First-principles data

- NiWMoAl (space group F-43m): DFT (LDA) E_form 0.1 eV per atom
- GaP, -1.2% (001) biaxial strain: DFT-PBEsol reciprocal of the direction-averaged inverse hole effective mass 0.210 m_e, VRH shear modulus G 53.44 GPa, VRH-averaged elastic modulus E 133.9 GPa, total energy per atom referenced to zero strain 2.709 meV atom⁻¹, mean in-plane stress σ_∥ (positive = tensile) -1.795 GPa; vs experimental value: unstrained GaP (F-43m): hole mass = 0.6 m_e (single value), shear modulus = 56.5 GPa, Young's modulus = 142 GPa
- CdGeN2 (space group R-3m): PET-MAD-S 1.6+D3(BJ) (machine-learned potential) B_0 206 GPa
- rock salt KF: DFT-PBEsol density ρ 2.608 g/cc, ⟨d_NN⟩ 2.645 Å, a-axis lattice constant 5.289 Å, ⟨d⟩ from the F site to its 6 NNs 2.645 Å; vs experimental value: density = 2.5 g/cm³ (given as relative density), a = 5.347 Å (298 K)
- rock-salt ScAs (space group Fm-3m): DFT-PBE volume per atom 21 A^3/atom; vs experimental value: volume = 20.39 Å³/atom (diffraction)
- Ta2TiCN2 (space group P-6m2): DFT (r2SCAN) D(E) averaged from about 0.2 eV below to about 0.2 eV above E_F 0.689 states/eV per atom, direction-averaged Drude plasma frequency 4.433 eV, intraband plasma energy for polarisation parallel to the basal plane 4.869 eV, c-axis Drude plasma frequency 3.398 eV, product of resistivity and electron mean free path, averaged over directions 8.922 10⁻¹⁶ Ω m², ab-plane ρ × λ 7.554 10⁻¹⁶ Ω m²
- hexagonal La2O2S (space group P-3m1): DFT-PBEsol (remark: without LO-TO splitting) highest optical phonon frequency at Γ 404 1/cm
- AlBP2 (space group P3m1), +1% biaxial strain in the (11-20) plane: PBEsol on HSE06 bands with spin–orbit coupling electron mobility averaged over all directions at 300 K 686.9 cm² V⁻¹ s⁻¹, average electron mobility in the strained plane at 300 K 780.4 cm² V⁻¹ s⁻¹, out-of-plane electron mobility at 300 K under in-plane strain 499.9 cm² V⁻¹ s⁻¹, 300 K hole mobility μ_p, avg. over crystal directions 362.1 cm² V⁻¹ s⁻¹, μ_p (∥ strained plane, avg., 300 K) 187.5 cm² V⁻¹ s⁻¹, hole mobility perpendicular to the strained plane at 300 K 711.3 cm² V⁻¹ s⁻¹
- ZrVC2 (space group P4/mmm): PET-OMAD-S (machine-learned potential) volume per atom 11 A^3/atom
- MoGe (space group P-6m2): DFT (r2SCAN) phonon contribution to the basal-plane electrical resistivity at 300 K 21.69 μΩ-cm, phonon-limited resistivity along the c axis at 300 K 9.285 μΩ-cm, dimensionless electron–phonon coupling λ_el-ph 0.177, electron mean free path at 300 K 14.03 nm
- zinc blende CdS (space group F-43m), at a pressure of 2 GPa: DFT-PBEsol volume per atom 24 A^3/atom; vs experimental value: CdS (F-43m) at ambient pressure: volume = 24.81 Å³/atom (diffraction)
- rock-salt CaTe (space group Fm-3m): DFT-PBEsol electron effective mass m* 0.33 m_e
- wurtzite AlN (space group P63mc): DFT (LDA) computed E_gap 4.2 eV; vs experimental value: band gap = 6.2 eV (wurtzite, 298 K)
- InGaAlP3 (space group P3m1): PET-OMat-S (machine-learned potential) volume per atom 23 A^3/atom
- IrCuAl (space group F-43m): DFT-PBEsol D(E) averaged from about 0.2 eV below to about 0.2 eV above E_F 0.461 states/eV per atom, mean Fermi speed 4.845 10⁵ m/s, VRH shear modulus G 8.73 GPa, VRH-averaged elastic modulus E 25.77 GPa, elastic stiffness c11 187.2 GPa, elastic stiffness c12 166.0 GPa
- ZnO (space group F-43m), +2% strain applied along the [001] axis: PET-MAD-S 1.6+D3(BJ) (machine-learned potential) volume per atom 12 A^3/atom; vs experimental value: unstrained ZnO (P63mc): volume = 11.90 Å³/atom (298 K, diffraction)